compound  space group  system  measured  method  result
LiIrGa2  Fm-3m  (110) surface, 4.3 Å film  -  PET-OMat-S (machine-learned potential)  surface formation energy 0.87 J/m^2
pyrite-type platinum diphosphide  -  -  volume = 15.40 Å³/atom (diffraction)  r2SCAN  mean atomic volume 15.6 Å3/atom
TiPtSi2(010)  No. 26  14.0 Å thick  -  r2SCAN  E_vac − EF 4.84 eV
WO3  P4/nmm  neutral O vacancy (next to 1 W), 32-atom cell, O-rich  -  PBEsol  defect formation enthalpy ΔHf 3.87 eV